Simulation summary

- YScSn2 (space group Amm2): HSE06 formation energy -0.8 eV per atom
- ordered ZrNbSn0.75Ge0.25 (space group Amm2, No. 38): rVV10 density of states within about 0.4 eV of the Fermi level 0.603 states/eV per atom
- Sc3AuIn2Al3 (space group P-62m, No. 189): PBEsol lowest optical phonon at the zone centre (negative if imaginary) 80.16 cm⁻¹, resistivity from phonons at 300 K (in the basal plane) 38.02 μΩ cm, resistivity from phonons at 300 K (along c) 47.47 μΩ cm, electron-phonon coupling constant λ 0.283, electrons' mean free path at 300 K 6.233 nm
- La2PdZn (space group Amm2, No. 38): r2SCAN density of states within about 0.2 eV of the Fermi level 0.979 states/eV per atom, mean Fermi velocity 2.643 10⁵ m/s, Drude plasma energy (mean over directions) 2.925 eV, resistivity times mean free path, ρλ (mean over directions) 19.76 10⁻¹⁶ Ω m²
- BaPtZnGe2 (space group I-4m2, No. 119): LDA density of states within about 0.2 eV of the Fermi level 0.415 states/eV per atom
- wolframite-type nickel molybdate, biaxially strained by +2% in the (010) plane: r2SCAN (remark: not the ground state; without LO-TO splitting) highest zone-center phonon frequency 823 cm⁻¹ [experimental value: unstrained NiMoO4 (P2/c): highest zone-centre phonon = 852 cm⁻¹ (polycrystal, 295 K, Raman spectroscopy)]
- Na3TaSe2Po2 (space group Fmm2): PET-MAD-S 1.6 (machine-learned potential) lowest optical phonon at the zone centre (negative if imaginary) 48.08 cm⁻¹
- SrSnV2O8 (space group P-3m1): PBEsol (remark: without LO-TO splitting) highest zone-center phonon frequency 979 cm⁻¹
- Ir4Cd4AlB (space group C2/m, No. 12), in the unit cell of Ir4In4AlB: PBEsol lowest optical phonon at the zone centre (negative if imaginary) 65.06 cm⁻¹
- Sr2AuSb (space group Fm-3m, No. 225): MS0 calculated band gap 0.7 eV
- Sr4GeS5 (space group I4), at 2 GPa: HSE06 calculated band gap 3.0 eV
- La3TaO7 (space group C222_1, No. 20): r2SCAN lowest optical phonon at the zone centre (negative if imaginary) 19.76 cm⁻¹, mean electronic relative permittivity 4.418, long-wavelength refractive index (mean over directions) 2.102
- NaZnIrH6 (space group F-43m): SCAN volume 8 Å³ per atom
- Hf2MoSb (space group P4/mmm): LDA (VWN) density of states within about 0.2 eV of the Fermi level 0.707 states/eV per atom, mean Fermi velocity 4.191 10⁵ m/s
- rhombohedral ZIS, biaxially strained by +1.5% in the (0001) plane: PET-OMAD-S+D3(BJ) (machine-learned potential) lowest optical phonon at the zone centre (negative if imaginary) 32.93 cm⁻¹
- Sr2Mg2SiGe (space group Pmc21): PET-OMAD-S (machine-learned potential) volume 25 Å³ per atom